{"formula": "rhombohedral Be₁₀Al₂C₅N₂", "sg": "R3m", "xc": "r²SCAN", "volume [Å^3/atom]": 8}
{"formula": "Lu2Cu3In", "sg": "P63/mmc", "xc": "r²SCAN", "calculated band gap [eV]": 0.0}
{"formula": "monoclinic iodine chloride", "sg": "P2₁/c", "xc": "r²SCAN+D4", "volume [Å^3/atom]": 35, "experiment": "volume 35.72 Å³/atom (diffraction)"}
{"formula": "α-molybdenum trichloride", "xc": "r²SCAN+U+rVV10", "max. atomic moment [μB]": 2.13, "saturation magnetization [T]": 0.00, "ferromagnetic stabilization energy relative to the lowest competing magnetic order [meV per magnetic atom]": -14}
{"formula": "cubic Li₂MgZn", "sg": "F4̄3m", "xc": "PBE", "magnetic moment [μB/atom]": 0.0}
{"formula": "ScBr3", "sg": "P63/mmc", "xc": "HSE06", "calculated band gap [eV]": 3.3, "experiment": "ScBr3 (R-3): optical gap 3.5 eV (p to d band edge, approximate, optical absorption)"}
{"formula": "orthorhombic HgBrF", "sg": "Pnma", "xc": "HSEsol", "volume [Å^3/atom]": 25}
{"formula": "rhombohedral iron(III) hydroxide", "sg": "R3c", "xc": "r²SCAN+U+rVV10", "volume [Å^3/atom]": 8}
{"formula": "rhombohedral AgCoS₂", "sg": "R3̄m", "xc": "PBEsol", "ρ [g/cc]": 5.80}
{"formula": "hexagonal NaPt₂Cu₃", "sg": "P6/mmm", "xc": "r²SCAN", "volume [Å^3/atom]": 15}
{"formula": "orthorhombic manganese selenite", "sg": "Pnma", "xc": "r²SCAN", "max. atomic moment [μB]": 4.21, "saturation magnetization [T]": 0.00, "ferromagnetic stabilization energy relative to the lowest competing magnetic order [meV per magnetic atom]": -26, "experiment": "ordered moment 4.64 μB (perovskite, for Mn, 2.6 K, neutron powder diffraction)"}
{"formula": "Cr3C2N", "sg": "R-3m", "xc": "PBE", "max. atomic moment [μB]": 0.48, "saturation magnetization [T]": 0.00, "absolute DOS spin polarization at E_F [%]": 0.0, "ferromagnetic stabilization energy relative to the lowest competing magnetic order [meV per magnetic atom]": -6}
{"formula": "Li2SiTeO6", "sg": "Pnn2", "xc": "DD-r²SCANH with spin-orbit coupling", "offset of the lowest direct gap above the band gap computed with DD-r²SCANH [eV]": 0.00}
{"formula": "rhombohedral NaLiV₂Cl₆", "sg": "R3", "xc": "r²SCAN", "volume [Å^3/atom]": 21}
{"formula": "tetragonal silver(I) arsenate", "sg": "I4̄2m", "xc": "r²SCAN+rVV10", "ΔH_f [eV/atom]": -0.7, "experiment": "Ag3AsO4 (P-43n): formation enthalpy -634 kJ/mol (powder, 298 K, tabulated standard enthalpy)"}
{"formula": "monoclinic LuCuS₂", "sg": "P2/m", "xc": "r²SCAN", "ρ [g/cc]": 6.44, "energy relative to competing phases [meV/atom]": 6, "cohesive energy of the solid [eV/atom]": 5.08}
{"formula": "orthorhombic NaCa₄(BO₃)₃", "sg": "Ama2", "xc": "r²SCAN", "magnetic moment [μB/atom]": 0.0}
{"formula": "K6TcAs3O", "sg": "P63mc", "xc": "r²SCAN", "magnetic moment [μB/atom]": 0.2}
{"formula": "tetragonal U₂ZrP₃", "sg": "I4/mmm", "xc": "PBE", "volume [Å^3/atom]": 20}
{"formula": "tetragonal NiZn₂", "sg": "P4/mmm", "xc": "r²SCAN", "Ni d-band mismatch vs. Pd (occupied states) [eV]": 0.83}
{"formula": "monoclinic RbGd₂F₇", "sg": "C2/m", "xc": "PBE", "ρ [g/cc]": 4.78, "energy relative to competing phases [meV/atom]": 3, "cohesive energy of the solid [eV/atom]": 5.45}
{"formula": "monoclinic SrLu₂O₂F₄", "sg": "Pm", "xc": "r²SCAN+rVV10", "magnetic moment [μB/atom]": 0.0}
{"formula": "tetragonal Ti₃Co₅B₂", "sg": "P4/mbm", "xc": "r²SCAN", "max. atomic moment [μB]": 0.82, "absolute DOS spin polarization at E_F [%]": 82}
{"formula": "monoclinic metatelluric acid", "sg": "P2₁/c", "xc": "r²SCAN+rVV10", "volume [Å^3/atom]": 10}